First-principles data

lutetium silicide (LuSi₂) (I4₁/amd) by r2SCAN => volume per atom 18 Å^3/atom; vs measured: LuSi2 (P6/mmm): volume 16.31 Å³/atom (diffraction)